According to DFT-PBEsol, Nb2Co3Ni3 (space group C222) has a volume per atom of 11.8 Å3/atom.
According to optB88-vdW, monoclinic Rb₄HClBr₂ (space group P2/m, monoclinic) has a volume per atom of 36.4 Å3/atom.
At the DFT (LDA) level, trigonal ordered ZnS₀.₁₂₅Se₀.₈₇₅ (space group P3m1, trigonal) shows a volume per atom of 21.4 Å3/atom.
According to DFT (LDA), Mo2Ru3Ni (space group P-6m2) has a volume per atom of 13.4 Å3/atom.
According to rVV10, TaNb4Mo (space group Cmmm) (+2% uniaxial strain along [100]) has a volume per atom of 18.4 Å3/atom.
At the DFT-r2SCAN level, cubic Ti₆Al₂O (space group Fm3̄m, cubic) shows a volume per atom of 15.0 Å3/atom.
According to vdW-DF2, trigonal CaIrPtO₆ (space group P312, trigonal) has a volume per atom of 13.8 Å3/atom.
At the r2SCAN+D3(BJ)-ATM level, Ag2In (space group R3m) shows a volume per atom of 19.1 Å3/atom.
At the PET-MAD-S 1.6 (machine-learned potential) level, monoclinic FrCs₂I₂Br (space group Cm, monoclinic) shows a volume per atom of 56.8 Å3/atom.
At the DFT-r2SCAN level, monoclinic VAu₄ (space group C2/m, monoclinic) shows a volume per atom of 17.0 Å3/atom.
According to MACE-MPA-0 (machine-learned potential), Pt7Ni (space group Fm-3m) (+1% biaxial strain in the (001) plane) has a volume per atom of 15.3 Å3/atom.
At the DFT-HSE06 level, trigonal In₃AlAs₂Sb₂ (space group P3m1, trigonal) shows a volume per atom of 30.2 Å3/atom.
At the MACE-MPA-0 (machine-learned potential) level, rhombohedral ordered PbSe₀.₆Te₀.₄ (space group R3m, rhombohedral) shows a volume per atom of 41.8 Å3/atom.
According to SCAN+rVV10, cubic LaSc₃S₄ (space group Pm3̄m, cubic) (+1.5% equibiaxial strain in (001)) has a volume per atom of 20.4 Å3/atom.
According to DFT-PBEsol, tetragonal PdRhIn₂ (space group P4/mmm, tetragonal) has a volume per atom of 16.7 Å3/atom.
According to revPBE0, hexagonal ordered Mg₀.₇₅Zn₀.₂₅O (space group P6̄m2, hexagonal) has a volume per atom of 11.3 Å3/atom.
At the DFT (LDA) level, trigonal Hf₃Pt₂SSe₉ (space group P3m1, trigonal) shows a volume per atom of 21.8 Å3/atom.
According to mBEEF, monoclinic Bi₂Si₂O₇ (space group C2/m, monoclinic) (at 6 gigapascals) has a volume per atom of 13.3 Å3/atom.
At the PET-OMAD-S (machine-learned potential) level, monoclinic Na₂MgZrTe₄ (space group P2/m, monoclinic) shows a volume per atom of 28.2 Å3/atom.
According to TM, monoclinic BaHBrCl (space group Pm, monoclinic) has a volume per atom of 26.3 Å3/atom.
According to PET-MAD-S 1.6 (machine-learned potential), cubic copper(I) tetracyanoborate (space group P4̄3m, cubic) (-2.4% equibiaxial strain in (001)) has a volume per atom of 15.5 Å3/atom.
According to DFT (LDA), monoclinic SnSe₂O₆ (space group P2₁/c, monoclinic) (+1.2% equibiaxial strain in (100)) has a volume per atom of 14.3 Å3/atom.
At the rVV10 level, triclinic I₄BrCl (space group P1, triclinic) shows a volume per atom of 39.5 Å3/atom.
According to PBEsol+U, trigonal BaFeSeO₆ (space group P312, trigonal) has a volume per atom of 13.4 Å3/atom.
According to DFT-r2SCAN, tetragonal Sr₂ScO₃Cl (space group P4/nmm, tetragonal) (uniaxial strain ∥ [110]: -1.5%) has a volume per atom of 16.7 Å3/atom.
At the vdW-DF3-opt1 level, tetragonal Y₂FeZnC (space group P4/mmm, tetragonal) (uniaxial strain ∥ [110]: +3.6%) shows a volume per atom of 17.6 Å3/atom.
According to DFT-PBEsol, LaCuSe2 (space group C2/m) has a volume per atom of 24.9 Å3/atom. In the lab, LaCuSe2 (P21/c) shows a volume of 23.06 Å³/atom (diffraction).
At the TM level, orthorhombic ordered AlP₀.₅As₀.₅ (space group Pmc2₁, orthorhombic) (at 6 gigapascals) shows a volume per atom of 20.1 Å3/atom.
At the r2SCAN+D4 level, In2O3 (space group Pbcn) (+1.5% uniaxial strain along [010]) shows a volume per atom of 12.3 Å3/atom. Experimentally, unstrained In2O3 (R-3c) has a volume of 12.61 Å³/atom (diffraction).
At the DFT-HSE06 level, tetragonal V₄RhAu₃ (space group I4/mmm, tetragonal) (remark: doubtful: a missing or small moment may come from starting with too little spin, or none) shows a volume per atom of 14.5 Å3/atom.
According to rVV10, rock-salt hafnium monocarbide (space group Fm3̄m, cubic) has a volume per atom of 12.8 Å3/atom.
According to rigid-ion Morse (force field), monoclinic C2S (space group C2/c, monoclinic) has a volume per atom of 13.3 Å3/atom. When Ca2SiO4 (P21/c) is measured, the volume is 12.36 Å³/atom (diffraction).